Simulation summary

formula, space group, system, theory, remark, result, expt.
Si(100)-2×1 with the dangling bond of every dimer atom saturated by one H, -, "etch step H2O2(g) → H2O (near the surface, with no covalent bond to it) + O (on the site's own Si and its neighbour Si), with the surface's Si-Si parted (the first reaction of H2O2 near the Si-O back bond of (*O)(*Si)(*SiH)SiH; O inserted in one of its back bonds), lateral cell size: 1.18 nm²", HSE06-D3(BJ)//r2SCAN+rVV10 with a ωB97M-V cluster correction, r2SCAN+rVV10 missed its lab check on barriers; another bond may react more easily, activation barrier (from the adsorbed state) 1.16 eV; transition-state energy (relative to the separated reactants) 0.82 eV; reverse barrier 6.74 eV; overall barrier (largest rise from any state to a later one) 1.16 eV, -
gaseous SnH3(NHtBu)⁻, -, "doublet, anion of: (tert-butylamido)trihydridotin", ωB97X-D3(BJ), the ion is at best metastable, zero-point energy 4.201 eV, -
amorphous Si3N4, -, "one Kr atom, at one cell's bottleneck, in a ring of 6 Si and 6 N atoms, centred 1.71 Å from the nearest atom of the undisturbed glass, closest contact Kr to N 2.45 Å", rev-vdW-DF2 on r2SCAN+rVV10 geometries, not checked against measurements; a learned potential made the glass; bonds of the glass change, "barrier to permeation (highest point of the easiest path through the glass, relative to the free gas) 8.19 eV; barrier to diffusion (highest point of the easiest path through the glass, relative to the lowest site) 6.56 eV", -
"HNMe2 adsorbed on hydroxylated anatase TiO2(001), with 4.7 terminal OH per nm²", -, "intact molecule, surface coverage 0.78 nm^-2", RPA@PBEsol//r2SCAN+rVV10, "not checked against measurements; the real surface's reconstruction is left out; at best metastable, as a reacted form is lower in r2SCAN+rVV10", adsorption energy (negative if bound) -1.09 eV, -
SiH2CH3(a) → CH3(a) + SiH2(a) at the Si-terminated NbSi2(10-12) surface, -, -, rev-vdW-DF2, this method missed its lab check, activation barrier from the adsorbed reactant 1.13 eV, -
8-formula-unit SrTiO3 perovskite supercell with 4 La substituted for Sr and 4 Sc for Ti, -, "one SQS supercell relaxed to zero stress, P1 symmetry, pseudocubic a ≤ b ≤ c", LDA, "not checked against measurements; the cell is polar, so this may be a frozen ferroelectric's response; omits the quantum motion that keeps real SrTiO3 non-polar; includes local shifts around the defects", ionic polarization from formal charges 9.7 μC/cm², -
the gas-phase dissociation AlMe3(AsH3)⁺ → AlMe3 + AsH3⁺, -, -, ωB97M-V//ωB97X-D3(BJ), not checked against measurements, dissociation energy at 0 K 1.76 eV, -
gaseous SnClBr2, -, name: dibromochlorotin, ωB97X-D3(BJ), -, zero-point energy 0.072 eV, -
"Al0.67Sc0.33N, layered hexagonal, buckling suppressed by constraint, cation-site dopants Ca (2.08%) and Hf (2.08%)", -, "unstressed, disorder represented by a single Al30Sc16HfCaN48 quasirandom cell", r2SCAN+rVV10, not checked against measurements, energy relative to the wurtzite phase 69.5 meV per formula unit, -
"hydroxylated monoclinic HfO2(-111) surface with terminal and bridging OH densities of 2.3 and 2.3 nm⁻², respectively", -, "reaction O-H* + Hf(NEt2)4 → O-Hf(NEt2)3* + HNEt2 (first ligand exchange), 1.31 nm² simulation cell", r2SCAN+rVV10, -, length of the new Hf-O bond in the product 2.26 Å, -
gaseous Ru(C4H6), -, name: (butadiene)ruthenium, ωB97M-V//ωB97X-D3(BJ), -, Ru 5s share of the extra electron's orbital in the relaxed anion 67 %; Ru 4d share of the extra electron's orbital in the relaxed anion 6 %; share of the extra electron's orbital in the relaxed anion that lies outside the free atoms' occupied shells 20 %; root-mean-square radius of the extra electron's orbital in the relaxed anion 2.9 Å, -
layered hexagonal (held flat) GaN with As on 8.33% of the anion sites, -, fully relaxed Ga48N44As4 supercell, r2SCAN+rVV10, -, volume per cation site 24.23 Å³; c/a ratio 1.495, -
"model native oxide of Cu: Cu2O(100), bridging OH coverage 5.6 per nm²", -, "reaction Hf(NEtMe)4 → Hf(NEtMe)3* + NEtMe* (with further changes of bonds; Hf(NEtMe)4 = tetrakis(ethylmethylamido)hafnium), at a gas pressure of 10 Pa, in a 1.43 nm² simulation cell", transition-state theory on rev-vdW-DF2//r2SCAN+rVV10, "this method missed its lab check on sticking probabilities; a higher saddle may lie on the way; an unconfirmed saddle; from a constrained structure, not a true saddle; other bonds change too; the product can fall back, so it assumes a further step that takes 1 s; with estimated vibrations", "log10 of the net rate per site in s⁻¹, ignoring competing reactions (150 °C) 1.2; log10 of the net rate per site in s⁻¹, ignoring competing reactions (250 °C) -0.1; log10 of the net rate per site in s⁻¹, ignoring competing reactions (350 °C) -1.9; log10 of the net rate per site in s⁻¹, ignoring competing reactions (450 °C) -4.0", -
Σ51(551)[1-10] symmetric tilt GB in fcc Au, -, -, RPBE, not checked against measurements; a lower structure may exist; the work of separation may be too high; may not be converged, work of separation 0.94 J/m², -
CaAg, Cmcm, -, RPBE, -, lattice constant a 4.156 Å; lattice constant b 11.6122 Å; lattice constant c 4.7685 Å, "a = 4.08, b = 11.48, c = 4.65 Å (diffraction, on the paper's own axes)"
the gas-phase dissociative ionization e⁻ + ZnEt(SMe) → ZnEt + SMe⁺ + 2 e⁻, -, -, CCSD(T)//ωB97X-D3(BJ), not checked against measurements, thermochemical threshold energy at 0 K 12.64 eV, -
InF3(01-12), -, "reaction In* + 3 F* + SiCl4(g) → In vacancy + InF2Cl(g) + SiFCl3(g) at a top In atom (originally bonded to 6 F), 1.17 nm² cell", RPBE//r2SCAN+rVV10, r2SCAN+rVV10 missed its lab check on which materials etch, overall reaction energy per atom removed 2.28 eV, -
P2* cracking to 2 atomic P* on an Al3Sc(111) slab with an Al/Sc mixed termination, -, -, harmonic transition-state theory on optB88-vdW//rev-vdW-DF2, the same calculation in rev-vdW-DF2 missed its lab check on barriers, "log10 of the forward rate constant in s⁻¹ (200 °C) 8.6; log10 of the forward rate constant in s⁻¹ (300 °C) 9.3; log10 of the forward rate constant in s⁻¹ (400 °C) 9.8; log10 of the backward rate constant in s⁻¹ (300 °C, per site at unit coverages) 3.7", -
"alpha-cristobalite SiO2 (101) surface, single silanol coverage 4.9 /nm²", -, "reaction O-H* + SiMe3Cl + NH3 → O-SiMe3* + NH3·HCl (first ligand exchange), 1.63 nm² simulation cell", r2SCAN+rVV10, this method missed its lab check on barriers; a higher saddle may lie on the way; the saddle covers only a later part of the step, activation barrier (from the start of the path) 1.13 eV; transition-state energy (relative to the separated reactants) -0.54 eV; reverse barrier (from the adsorbed products) 1.25 eV, -
transition state of the second step of aqueous silicon–nitrogen bond cleavage by OH⁻ in the silicon nitride model compound SiF3–NHSiH3, -, "3 further explicit waters, etchant at 1 mol/L, associative path; at this point: H transfer", ωB97M-V/SMD//B3LYP-D4, -, Si-N Wiberg bond order (bond to the leaving group) 0.51; intrinsic atomic orbital charge on the central Si 1.98 e; intrinsic atomic orbital charge on the leaving N -1.05 e, -
pristine Ru(0001), -, "reaction Hf(OtBu)4 → Hf(OtBu)3* + OtBu* (Hf(OtBu)4 = tetrakis(tert-butoxo)hafnium) at a full inhibitor layer of bis(dimethylamino)dimethylsilane (bound by SiMe2(NMe2)2 → SiC6H17N2* + ½ H2; 1.9 per nm²), less one molecule per cell,, at a gas pressure of 10 Pa, in a 1.57 nm² simulation cell", transition-state theory on optB88-vdW//r2SCAN+rVV10, "not checked against measurements; a product has no bond to the surface, and might desorb; the product can fall back, so it assumes a further step that takes 1 s; with estimated vibrations", "log10 of the net rate per site in s⁻¹, ignoring competing reactions (150 °C) -24.1; log10 of the net rate per site in s⁻¹, ignoring competing reactions (250 °C) -21.0; log10 of the net rate per site in s⁻¹, ignoring competing reactions (350 °C) -20.5", -
the gas-phase dissociation AlH2(NHtBu) → AlH2 + NHtBu, -, -, CCSD(T)//ωB97X-D3(BJ), not checked against measurements, bond dissociation energy at 0 K 4.42 eV, -
F-loss channel forming AlBr2⁻ in DEA to gaseous AlFBr2, -, -, CCSD(T)//ωB97X-D3(BJ), not checked against measurements, thermochemical threshold energy at 0 K 4.10 eV, -
perovskite SrTiO3 with 1 Ba for Sr in 4 formula units, -, "(001) film at -2% biaxial strain, space group Cmm2", r2SCAN+rVV10, not checked against measurements; for one orientation of the dopants; its symmetry isn't settled, effective coordination number of Sr 11.7; largest displacement of Sr from its ideal site 0.14 Å; mean bond length of Ti 1.927 Å; shortest bond of Ti 1.839 Å; effective coordination number of Ti 5.6; largest displacement of Ti from its ideal site 0.18 Å, -